Formula & Space group & Method & Result & observed \\
\hline
Ta6Fe7 & R-3m & r2SCAN+rVV10 & resistivity × mean free path (ρλ) 20.8 10⁻¹⁶ Ω m²; (ρλ)_min (best transport axis) 15.9 10⁻¹⁶ Ω m²; resistivity scaling figure of merit ρ0 × λ (worst axis) 53.9 10⁻¹⁶ Ω m²; majority-minus-minority spin polarisation of the current 0.00 % & - \\
K₂Ni₃Se₄ & Fddd & HSE06 hybrid DFT & calculated minimum direct band gap 1.86 eV & - \\
ZrI₂ & R3m & HSE06+D3 & V/N 28.4 A^3/atom & ZrI2 (P21/m): volume 31.61 Å³/atom (diffraction) \\
B2 ZrRu & Pm-3m & r2SCAN meta-GGA & V/N 17.3 A^3/atom & volume 17.21 Å³/atom (diffraction) \\